When HfCrN (space group P4/nmm) (-1% uniaxial deformation along [001]) is calculated with r2SCAN, the density of electronic states g(E) within roughly 0.2 eV on either side of the Fermi level is 0.511 states/eV per atom, the strain energy per atom is 1.556 meV/atom and the stress along the uniaxial loading direction (positive for tension) is -3.777 GPa.
We ran LDA on Mg2CdGeO4 (space group Cm) (remark: doubtful: the gap is so narrow that the bands may be inverted) and found that its reciprocal of the direction-averaged inverse hole effective mass is 1.795 m0.
We ran GAM on CrMn8 (space group I4/mmm) (in the unit cell of CrNi8) (remark: doubtful: a missing or small moment may come from starting with too little spin, or none) and found that its density of electronic states g(E) within roughly 0.2 eV on either side of the Fermi level is 1.553 states/eV per atom.
We ran MACE-MPA-0 (machine-learned potential) on BiSbTe3 (space group Cc) (remark: without LO-TO splitting) and found that its highest Γ-point phonon frequency is 144 cm^-1. Experiment gives BiSbTe3 (alloy, R-3m) a highest zone-centre phonon of 155.5 cm⁻¹ (Raman).
We ran r2SCAN on ZrIn6 (space group Fm-3m) and found that its unit-cell parameter a is 8.906 angstrom, its D_calc is 7.336 g/cm^3 and its avg. NN distance r_NN is 3.149 angstrom.
When InGa6Sb7 (space group R3) is calculated with HSE06, the electron band mass is 0.03 m0.
When ordered In0.5Al0.5As (space group P3m1) ((11-20) biaxial strain, ε_∥ = -3%, ε_⊥ = 0) is calculated with r2SCAN, the lowest optical phonon frequency at Γ (imaginary shown as negative) is 48.63 cm^-1.
We ran MVS on Br (space group Immm) and found that its density of electronic states g(E) within roughly 0.2 eV on either side of the Fermi level is 0.545 states/eV per atom and its mean carrier speed at the Fermi energy is 8.508 10⁵ m/s.